Calculated properties

L12 La3In in Pm-3m by r2SCAN+rVV10 → D_calc 6.90 g cm⁻³, E_coh per atom 4.23 eV atom⁻¹, Fermi-level density of states 1.314 per eV per atom
LaB3O6 in P21/c, monoclinic by DFT (r2SCAN) → total magnetic moment per atom 0.00 μ_B/atom
Ga2Mo2Ti3C4 in R-3m, rhombohedral by DFT (r2SCAN) → mean atomic volume 12.0 A^3/atom
BaNa4O3 in P-6m2, hexagonal by DFT-PBEsol → mean atomic volume 15.8 A^3/atom
BaBr2O3 in Cmc21, orthorhombic by DFT (r2SCAN) → total magnetic moment per atom 0.00 μ_B/atom
LaRh2Ge2 in I4/mmm, (001) surface, another cut by DFT (r2SCAN) → vacuum work function 2.11 eV
Co2CaSi2 in I4/mmm, tetragonal by DFT (r2SCAN) → mean atomic volume 14.8 A^3/atom
Si(111) with coverages θ_H = 2/3 and θ_Cl = 1/3 at strain ε = −2% by r2SCAN → ionization energy 5.15 eV, E_vac − E_CBM 4.61 eV
RuGaCl5 in C2/c, monoclinic by DFT (r2SCAN) → total magnetic moment per atom 0.00 μ_B/atom
InAu4CsS4 in P42/nmc, tetragonal by r2SCAN+rVV10 → mean atomic volume 28.9 A^3/atom
AgCaSi in Pnma, orthorhombic by DFT (r2SCAN) → D_calc 4.71 g cm⁻³, E_hull (compound itself excluded from the hull) 52 meV atom⁻¹, E_coh per atom 3.60 eV atom⁻¹, Fermi-level density of states 0.44 per eV per atom
Ag2SeO4 in Fddd, orthorhombic by DFT (r2SCAN) → heat of formation -0.54 eV atom⁻¹ [observed: formation enthalpy = -421 kJ/mol]
PtBa2 in Fm-3m, cubic by r2SCAN+rVV10 → total magnetic moment per atom 0.00 μ_B/atom
VRh2Te4 in C2/m, monoclinic by DFT (r2SCAN) → D_calc 7.87 g cm⁻³, E_hull (compound itself excluded from the hull) 21 meV atom⁻¹, E_coh per atom 4.00 eV atom⁻¹, Fermi-level density of states 0.39 per eV per atom
Ru4YCsAs4 in P4/mmm, tetragonal, (001) facet by DFT-PBE → vacuum work function 1.11 eV
NiBaAs in P63/mmc, hexagonal, (11-20) facet, NM calculation by DFT-PBE → surface formation energy 0.73 J/m2
Cu2Sr3As2F2 in R-3m, rhombohedral by DFT (r2SCAN) → mean atomic volume 20.4 A^3/atom
Mo2VS4 in C2/m, monoclinic, (001) facet by learned potential, on a structure that it relaxed and DFT didn't → H adsorption energy from a machine-learned potential (geometry optimized with that potential, not DFT) -0.31 eV, S adsorption energy from a machine-learned potential (geometry optimized with that potential, not DFT) -1.47 eV, MLIP-predicted adsorption energy difference (H minus S) at the MLIP-optimized geometry without DFT reoptimization 1.16 eV
Cs2Pd2Pt in P3m1 by DFT (r2SCAN) → total magnetic moment per atom 0.00 μ_B/atom
Tb5Ni2Te2 in Cmcm by DFT (r2SCAN) (remark: 4f moments left out; the magnetic order is undecided) → total magnetic moment per atom 0.05 μ_B/atom
10^19.5 cm⁻³ Ga-doped Si–28 at.% Ge grown at a temperature of 800 °C by r2SCAN → log₁₀ of the free-hole density nh in cm⁻³ 19.50, acceptor ionisation energy 0.0310 eV, μ − μ_sat -0.346 eV
uncharged VV defect in a (+2, +2, +1.5)%-strained 3C-SiC crystal by ΔSCF r2SCAN → zero-phonon line energy 0.9409 eV
Li2Si2O5 in Pbcn, orthorhombic by DFT (r2SCAN) → D_calc 2.51 g cm⁻³, E_coh per atom 5.80 eV atom⁻¹ [observed: Li2Si2O5 (phase not stated): density = 2.454 g/cm³]
SrNiSn3 in I4mm, (100) surface, no spin by DFT-PBE → surface formation energy 0.56 J/m2
GaN: GaN with 2 Mg, 1 O and 2 H added, and 2 Ga and 1 N removed, in charge state −1, structure ff5120 by PBEsol → energy relative to the starting structure -1.18 eV
BaSbSe2F in P-1, triclinic, (001) facet by r2SCAN+rVV10 → electron affinity at the semilocal level 4.29 eV, IE (semilocal DFT) 5.71 eV
Bi2O2Te in I4/mmm, (116) surface by r2SCAN+rVV10 → surface formation energy 0.60 J/m2
GaPt in Pm-3m, cubic, (110) facet by DFT (r2SCAN) → surface formation energy 0.63 J/m2
Ag11As in C2/m, monoclinic by DFT-PBEsol → heat of formation 0.02 eV atom⁻¹
Cu4CsSe3 in P4/mmm, tetragonal, (001) facet by DFT-PBE → surface formation energy 0.20 J/m2
PbGa2Pt2 in P63/mmc, hexagonal by DFT (r2SCAN) → D_calc 12.61 g cm⁻³, E_coh per atom 4.49 eV atom⁻¹, Fermi-level density of states 0.32 per eV per atom
GaCu5 in P-62m, hexagonal by DFT (r2SCAN) → D_calc 9.05 g cm⁻³, E_hull (compound itself excluded from the hull) -3 meV atom⁻¹, E_coh per atom 3.79 eV atom⁻¹, Fermi-level density of states 0.27 per eV per atom